First-principles data

## Ba2BiTaO6 in I4/m, +1.2% uniaxial strain along [001]
LDA results
volume: 15.2 A^3/atom

## ZnCdSeTe in Pmm2
PBE+D4 results
hole conductivity effective mass (directional harmonic mean): 0.160 m₀

## high-temperature clinoenstatite (MgSiO₃), +1% uniaxial strain parallel to [100]
PET-OMAD-S (machine-learned potential) results
volume: 10.9 A^3/atom
experiment: unstrained MgSiO3 (Pbca): volume = 10.41 Å³/atom (diffraction)

## Sn₃GeSe₄ in Imma
LDA results
volume: 24.5 A^3/atom